DFT-r2SCAN predicts that RbAlC<sub>2</sub>O<sub>6</sub> (R-3) has a ΔE<sub>f</sub> of -2.12 eV per atom.
MS-PBEl predicts that Sc<sub>4</sub>As<sub>3</sub>S (Cmmm) (remark: doubtful: it includes the strain energy of another functional's geometry) has a ΔE<sub>f</sub> of -1.57 eV per atom.
PET-OMat-S (machine-learned potential) gives BeZnGe<sub>2</sub>Bi<sub>4</sub> (I-4) a mean atomic volume of 31.1 Å3/atom.
DFT-r2SCAN gives Li<sub>2</sub>AgPS<sub>4</sub> (I-42m) a ΔE<sub>f</sub> of -0.83 eV per atom.
DFT-r2SCAN gives cubic SrTiO<sub>3</sub> (Pm-3m) a mean atomic volume of 11.9 Å3/atom. Experiment gives it a volume of 11.91 Å³/atom (diffraction).
DFT (LDA) predicts that Hf<sub>3</sub>NbRu<sub>2</sub>Zn<sub>2</sub> (I4mm) has a N(E) within ~0.4 eV of E<sub>F</sub> of 0.713 states/eV per atom.
DFT-r2SCAN gives V<sub>2</sub>RhGa (P4/mmm) a crystallographic density D<sub>x</sub> of 8.464 g/cm^3, an average nearest-neighbor distance of 2.566 Å, a length of lattice vector a of 3.630 Å, a c-axis lattice parameter of 4.088 Å and a mean bond length between the Rh site and its 12 nearest neighbours of 2.678 Å.
DFT-r2SCAN predicts that FeSeS (Pmn2<sub>1</sub>) (remark: without LO-TO splitting) has a maximum zone-center phonon frequency (no LO-TO splitting) of 406 cm⁻¹.
mBJ predicts that HgTl<sub>2</sub>Cl<sub>2</sub> (I4/mmm) has an electron effective mass m* of 0.40 m₀.
DFT-r2SCAN gives BeHg<sub>3</sub>S<sub>4</sub> (I-42m) a length of lattice vector a of 5.661 Å, a c-axis lattice parameter of 11.19 Å, a crystallographic density D<sub>x</sub> of 6.845 g/cm^3 and an average nearest-neighbor distance of 2.290 Å.
DFT-HSE06 gives Ti<sub>4</sub>Ni<sub>4</sub>In<sub>2</sub>BiSb (I-4) a crystallographic density D<sub>x</sub> of 7.908 g/cm^3, an average nearest-neighbor distance of 2.537 Å, a length of lattice vector a of 5.913 Å, a c-axis lattice parameter of 11.85 Å, a mean bond length at the Sb site for 4-fold coordination of 2.510 Å and a mean bond length at the Bi site for 4-fold coordination of 2.576 Å.
DFT-PBEsol predicts that SrCd<sub>2</sub>F<sub>6</sub> (P-31m) has a C13 of 53.65 GPa, a C33 of 55.52 GPa, a C44 of 30.99 GPa, a VRH Poisson's ratio of 0.359, a longitudinal sound velocity v<sub>l</sub> (polycrystalline) of 4.244 km/s and a polycrystalline shear wave velocity of 1.989 km/s.